Calculated properties

crystal  space group  case  functional  remark  calculated band gap Eg [eV]  lab value
Al3PtFe2(1 0 1) surface  P4/mmm, #123  11.0 Å slab  LDA  -  0.00  -
AlGaInScN4  Pm, #6  -  WC  -  1.78  -
GaAlBi2  I-42d  (110) surface, 9.0 Å film  HSE06  -  0.88  -
Ag2CdGeSeTe3  Ama2  -  LDA  -  0.00  -
Pt3Nb  -  (100) surface slab, ca. 9 Å thick, outermost platinum exchanged for palladium  HSE03  -  0.00  -
Sc8Y(1 1 0) surface  I4/mmm, #139  20.7 Å slab  HSE06  -  0.00  -
Al2In3P5(1 1 0) surface  C2/m, #12  14.1 Å slab  PBEsol  -  0.00  Al2In3P5 (alloy, P63mc): band gap 2.23 eV (nanostructure, 300 K, photoluminescence)
In3FeSc3Ge2(10-10) surface  P-62m, #189  6.1 Å slab  HSE06  -  0.00  -
Au6Ag2Ge  Cmmm  (010) surface, 21.1 Å film  HSE06  -  0.00  -
Zr2MnIn2S6(0 1 0) surface  C2/m, #12  5.4 Å slab  HSE06  not the ground state  0.77  -
Zr5CN4(0 1 0) surface  Immm, #71  4.6 Å slab  r2SCAN  -  0.00  -
NbTaN2  P-62m, #189  -  r2SCAN+SOC  -  0.00  -
BeCuSeTe  Cc  -  HSE06  -  0.00  -
Cu2AuAgF12  C2, #5  -  PBEsol  -  0.00  -
D019 Ir3W(10-10) surface  -  4.8 Å slab  HSE06  -  0.00  -
Ga2Zn2Y(1 0 0) surface  P4/nmm, #129  8.1 Å slab  HSE12s  -  0.00  -